Calculated properties

[r²SCAN] BaLa3 (P4/mmm): energy of formation = 0.08 eV per atom
[rev-vdW-DF2] Ta2HfB6 (P6/mmm), fixed Ta2NbB6 cell: density of states within about 0.2 eV of the Fermi level = 0.254 states/eV per atom
[GAM] Ta2Nb2As5P3 (P1): volume = 16.9 Å³ per atom
[HSE] AgAl (P213): volume = 16.9 Å³ per atom [measured: AgAl (R-3m): volume 17.18 Å³/atom (diffraction)]
[GGA-PBEsol] CsPbI3 (cesium lead iodide) (Cmcm) (remark: without LO-TO splitting): top optical phonon = 107 cm⁻¹
[GGA-PBEsol] FrPtF6 (R-3m): density of states within about 0.4 eV of the Fermi level = 0.984 states/eV per atom
[HSE] K3OCl (P4/mbm): density = 2.057 g/cm³, mean distance to the nearest neighbour = 2.749 Å, lattice constant a = 7.203 Å, lattice constant c = 5.253 Å, mean distance from the Cl site to its 12 nearest neighbours = 3.656 Å
[r²SCAN] La4SiGeS2 (I-4m2) (remark: doubtful: the average over energy may be far from the value at the Fermi level itself, and can even change the other way): density of states within about 0.2 eV of the Fermi level = 0.244 states/eV per atom
[GGA-PBEsol] AgAlTe2 (R-3m): energy of formation = -0.14 eV per atom
[BLYP] Si2S3O (C2) (remark: doubtful: it includes the strain energy of another functional's geometry): energy of mixing from SiS2 and SiO2 in the I-42d structure = 69.31 meV/atom
[MACE-MPA-0 (machine-learned potential)] Ca3IrC4 (C2/m): lowest optical phonon at the zone centre (negative if imaginary) = 90.94 cm⁻¹
[HSE] Zn4InGaO7 (P63/mmc): calculated band gap = 2.78 eV [measured: Zn4InGaO7 (amorphous): optical gap 2.85 eV (298 K, nominal target composition, film Zn content differs, Tauc plot)]
[MS2] PtAlSi (P4/nmm), on the lattice of PtGaSi: density of states within about 0.2 eV of the Fermi level = 0.356 states/eV per atom
[GGA-PBEsol] Sc2RuPd (P4/mmm): elastic Debye temperature = 378.5 K
[GGA-PBEsol] Y2S3 (yttrium sulfide) (C2/m): mean electronic relative permittivity = 6.359, long-wavelength refractive index (mean over directions) = 2.522 [measured: Y2S3 (P21/m): refractive index 2.61 (at 589 nm, only one index listed)]
[rVV10] PtPdSe4 (C2/m), biaxial ε∥ = +0.75%, (100) plane (remark: without LO-TO splitting): top optical phonon = 208 cm⁻¹
[PBEsol+D3(BJ)] NaIn3P2Se2 (P-4m2): energy of formation = -0.43 eV per atom
[GGA-PBEsol] SrSiN2 (I-42d): bulk modulus = 139 GPa
[HSE] V3Mo2 (R-3m): bulk modulus = 237 GPa
[r²SCAN] AcSBr (P4/nmm) (remark: without LO-TO splitting): top optical phonon = 250 cm⁻¹
[PET-MAD-S 1.6 (machine-learned potential)] MgTiPdIn (F-43m): lowest optical phonon at the zone centre (negative if imaginary) = 42.78 cm⁻¹
[LDA] VZr2TiN4 (Cmmm), fixed HfZr2TiN4 cell: net moment = 0.11 μB per atom
[HSEsol] Pd9AlIn2 (Immm), biaxial ε∥ = +2.4%, (001) plane: volume = 15.3 Å³ per atom
[r²SCAN] Hg4SiGe3 (R3m): energy of formation = 0.31 eV per atom
[GGA-PBEsol] Ga4NP2As (I-42m), shear strain of +3.6% between the [110] and [001] directions: lowest optical phonon at the zone centre (negative if imaginary) = 97.73 cm⁻¹
[HSE06+D3] Al3As3Si3Se2S (P31m): density = 3.376 g/cm³, mean distance to the nearest neighbour = 2.362 Å, lattice constant a = 6.371 Å, lattice constant c = 8.115 Å, mean distance from S to its 3 nearest neighbours = 2.300 Å, mean distance from Se to its 3 nearest neighbours = 2.426 Å
[r²SCAN] LaRuIrGa2 (I-4m2): volume = 18.8 Å³ per atom
[r²SCAN] VNbC (R3m): resistivity times mean free path, ρλ (in the basal plane) = 11.85 10⁻¹⁶ Ω m², resistivity times mean free path, ρλ (along c) = 10.27 10⁻¹⁶ Ω m²
[HSE] Cs3TeF (Pm-3m): calculated smallest direct gap = 2.954 eV
[r²SCAN] Cd4MgTe5 (I-4m2): static permittivity = 9.9
[GGA-PBEsol] Ba3Lu2O6 (I4/mmm): lowest optical phonon at the zone centre (negative if imaginary) = 50.52 cm⁻¹, mean electronic relative permittivity = 4.328, long-wavelength refractive index (mean over directions) = 2.080, birefringence (extraordinary less ordinary index) = 0.065
[GGA-PBEsol] W2VSi2Ge (Cmmm): density of states within about 0.2 eV of the Fermi level = 0.663 states/eV per atom, Drude plasma energy (mean over directions) = 6.464 eV, resistivity times mean free path, ρλ (mean over directions) = 7.424 10⁻¹⁶ Ω m²